At the DFT (r2SCAN) level, cubic Cr2CoGa (space group #225) shows a magnetization M of 1.78 μ_B/atom. At the DFT (PBEsol) level, orthorhombic MgSiN2 (space group #33) (+1% [100] uniaxial strain) shows a hole effective mass (harmonic mean over directions) of 1.394 m_0, an energy difference ΔE with respect to the unstrained lattice of 0.760 meV per atom and a uniaxial stress (tension positive) of 2.391 GPa. According to DFT (PBE), monoclinic Co6HfZr2Si6 (space group #12) (+1.5% [100] uniaxial strain) has a mean atomic volume of 13.6 Å3/atom. According to WC, AgAu2N (space group P4/mmm) has a computed band gap of 0.00 eV. According to optB88-vdW, monoclinic Al8Se5S3 (space group #6) has a hole effective mass (harmonic mean over directions) of 0.476 m_0. At the r2SCAN+D4 level, rock-salt AgCl (-1.5% [001] uniaxial strain) shows a static dielectric constant ε0 of 10.4. Experiment gives unstrained AgCl (rock salt (B1), Fm-3m) a static permittivity of 12.3 (at 1 MHz). According to DFT (PBEsol), hexagonal Co2Si (space group #194) (pressurized to 16 GPa) has a D(E) averaged from about 0.2 eV below to about 0.2 eV above EF of 0.765 states/eV per atom. At the DFT (PBE) level, seifertite (SiO2) (space group Pbcn) (remark: without LO-TO splitting) shows an ω_max(Γ) of 883 1/cm. When SiO2 (rutile (stishovite), P42/mnm) is measured, the highest zone-centre phonon is 967 cm⁻¹ (Raman scattering). According to PET-OMat-S (machine-learned potential), TaCuIrCo (space group Pmmm) (remark: without LO-TO splitting) has an ω_max(Γ) of 240 1/cm. According to PET-OMAD-S (machine-learned potential), a free-standing 2D crystal of PbBi2Se4 (+3% in-plane uniaxial strain perpendicular to the shortest lattice vector) has an energy difference ΔE with respect to the unstrained lattice of 3.613 meV per atom and a uniaxial stress (tension positive) of 1.834 N/m. According to DFT (r2SCAN), tetragonal Ti2ZrCN2 (space group #139) (-1.5% equibiaxial strain in (110)) has a lattice strain Δd/d0 of the (110) planes of 0.737 %. According to CHGNet 0.3.0 (machine-learned potential), monoclinic AlBN2 (space group #8) (+4.5% [010] uniaxial strain) has a mean atomic volume of 9.0 Å3/atom. At the DFT (PBEsol) level, LuVHg (space group I4mm) (remark: not the ground state) shows a density of 11.58 g/cm³, an average distance from each atom to its closest neighbor of 2.948 Å, an a of 3.586 Å, a length of lattice vector c of 9.508 Å and a Lu-site bond length averaged over the 12 nearest neighbours of 3.132 Å. According to DFT (PBEsol), InAgO (space group Cmme) (remark: doubtful) has a length of lattice vector b of 8.656 Å. According to DFT (PBE), tetragonal SnBi2Te4 (space group #119) (keeping the GeBi2Te4 lattice) has an average distance from each atom to its closest neighbor of 3.087 Å and a Sn-site bond length averaged over the 6 nearest neighbours of 3.099 Å. According to DFT (PBEsol), cubic ScNi3 (space group #221) (keeping the ScPt3 lattice) has a C12 of 26.27 GPa, a C44 of 43.18 GPa, a highest spin magnetic moment among all atomic sites of 0.221 μB, a ν (Hill average) of 0.182, a polycrystalline longitudinal sound velocity of 3.995 km/s and a polycrystalline shear wave velocity of 2.491 km/s.